Simulation summary

Within PBE, rock-salt CaS in Fm-3m is found to have a cell volume per atom of 23 Å3/atom. In experiments on it, the volume is 23.03 Å³/atom (diffraction). AgCuAl3 in P3m1 ((0001) in-plane biaxial strain of -2.4%) was studied in PBEsol, where its cell volume per atom equals 16 Å3/atom. ordered In0.5Ga0.25Al0.25Sb in Cm ((001) in-plane biaxial strain of +4.5%) was studied in MACE-MPA-0 (machine-learned potential), where its cell volume per atom equals 34 Å3/atom. LuAlSn in Imma was studied in revPBE, where its cell volume per atom equals 23 Å3/atom. Within Stillinger-Weber (force field), Cd4Se2STe in Pmm2 (+3% uniaxial strain along [100]) is found to have a cell volume per atom of 29 Å3/atom. Within r2SCAN, Bi2RuAlO6 in C2/m (under 3 GPa pressure) is found to have a cell volume per atom of 12 Å3/atom. SrPbTi2O6 in I-42m was studied in MACE-MPA-0 (machine-learned potential), where its cell volume per atom equals 12 Å3/atom. AgPd2Sn in Pmm2 was studied in PBEsol, where its cell volume per atom equals 16 Å3/atom.